Calculated properties

We ran r²SCAN+rVV10 on FrH2Cl3 [C2/c] and found that its me* is 0.38 mₑ.

We ran r2SCAN meta-GGA on HfPtGa2 intermetallic [Cmcm] and found that its colour parameter L* is 77, its a* coordinate in CIELAB color space is 2, its colour coordinate b* is -1 and its colour coordinate C* (CIELAB) is 2.

When CdBrCl2 [P-1] is calculated with r²SCAN+rVV10 shifted to the HSE06 gap, the calculated absorption onset energy minus bandgap is 1.16 eV, the optical absorption edge at 10 μm⁻¹ (direct transitions only) is 6.32 eV, the α_dir(589 nm) is 0.00 per μm and the η_max of an ideal 0.5 μm thick solar cell (direct transitions only) is 3.7 %.

When the titanium tin telluride TiSnTe3 [Pnma] is calculated with r²SCAN+rVV10, the electric field gradient Vzz at Ti is -2.02 ×10²¹ V/m², the η of the EFG at Ti is 0.32, the Ti quadrupolar coupling constant CQ (absolute value) is 12.0 MHz, the highest NQR transition frequency for Ti is 2.55 MHz, the electric field gradient Vzz at Sn is -6.66 ×10²¹ V/m² and the η of the EFG at Sn is 0.69.

When FePd5 intermetallic [R32] is calculated with r2SCAN meta-GGA, the volume is 14.6 Å^3/atom.

When MgTi8O16 [P1] is calculated with r²SCAN+U, the me* is 2.50 mₑ.

When the manganese tin oxide MnSnO4 [I41md] is calculated with r²SCAN+U shifted to the HSE06 gap, the ordinary refractive index at 589 nm is 2.52 and the RI at 589 nm (along c) is 2.58.

When rhombohedral bismuth iodide is calculated with r²SCAN+rVV10, the pressure coefficient of the band gap dE_g/dP is -78.0 meV/GPa, the calculated bandgap volume deformation potential αV is 0.93 eV, the calculated slope of the minimum direct gap vs. ln(V/V0) is 1.00 eV and the hydrostatic bulk modulus is 11.9 GPa. When it is measured, the bulk modulus is 14 GPa (trigonal layered R-3, synchrotron XRD in diamond anvil cell).

When the yttrium scandium fluoride YScF6 [Fm-3m] is calculated with r2SCAN meta-GGA, the calculated direct band gap is 7.58 eV.

We ran r2SCAN meta-GGA on LaMg7Zn5 intermetallic [Imm2] and found that its elastic tensor component C11 is 97.7 GPa, its elastic tensor component C12 is 34.2 GPa, its elastic tensor component C13 is 29.8 GPa, its elastic tensor component C22 is 119 GPa, its elastic tensor component C23 is 14.2 GPa and its elastic tensor component C33 is 124 GPa.

When Ba2VO3(PO4) [Cm] is calculated with r²SCAN shifted to the HSE06 gap, the refractive index extrapolated to infinite wavelength is 1.75, the high-frequency relative permittivity is 3.06, the index of refraction at 589 nm is 1.78, the zero-frequency electronic birefringence Δn(0) is 0.046, the double refraction for 589 nm light is 0.047 and the Abbe value is 35.

We ran r²SCAN+rVV10 on SnGe2Se2S [Cmc21] and found that its electric field gradient Vzz at Sn is 11.4 ×10²¹ V/m², its η of the EFG at Sn is 0.51, its electric field gradient Vzz at Ge is 4.47 ×10²¹ V/m², its η of the EFG at Ge is 0.74, its Ge quadrupolar coupling constant CQ (absolute value) is 21.2 MHz and its highest NQR transition frequency for Ge is 3.37 MHz.

We ran r2SCAN meta-GGA on the calcium aluminum tin hydride CaAlSnH [P3m1] and found that its mh (∥ ab) is 0.17 mₑ and its hole eff. mass (c direction) is 0.87 mₑ.

We ran HSE06 hybrid DFT on LaY2Ir9 intermetallic [R-3m] and found that its calculated bandgap energy is 0.00 eV.

We ran r2SCAN meta-GGA on the actinium scandium rhodium oxide Ac3ScRh2O9 [P-3m1] and found that its volume is 13.1 Å^3/atom.

We ran r2SCAN meta-GGA on the silver indium antimonide Ag6InSb [P4/mmm] and found that its mean Ag Bader volume is 18.2 Å³, its mean In Bader volume is 18.4 Å³ and its mean Sb Bader volume is 23.1 Å³.